DFT results

[SevenNet-l3i5 (machine-learned potential)] PbHfO3 (space group P4mm): volume = 15 A^3/atom; vs experiment: PbHfO3 (Pbam): volume = 14.12 Å³/atom (diffraction)
[PBEsol] TaW2 (space group Fmmm): volume = 16 A^3/atom
[optB88-vdW] PbSnSTe (space group R3m): volume = 31 A^3/atom
[r2SCAN+D3(BJ)] CsCl-type KCl: volume = 26 A^3/atom; vs experiment: KCl (Fm-3m): volume = 31.15 Å³/atom (diffraction)
[PBE] FeCuNi2 (space group P2/m): volume = 11 A^3/atom
[PBE] Hg2PbGeO6 (space group R32), 2 + 2 superlattice: volume = 13 A^3/atom
[r2SCAN] In4P2SbAs (space group P-4m2), 1 + 1 superlattice: volume = 29 A^3/atom
[PBE] rock-salt HfC (space group Fm-3m): volume = 13 A^3/atom
[SevenNet-0+D3(BJ) (machine-learned potential)] AlGaN2 (space group P3m1), 3 + 3 superlattice: volume = 11 A^3/atom
[PBEsol] TaMo (space group P4/nmm), 2 + 2 superlattice: volume = 16 A^3/atom
[PBEsol] Nb3CN2 (space group P-6m2): volume = 11 A^3/atom
[PBEsol] GeSi3 (space group P3m1): volume = 21 A^3/atom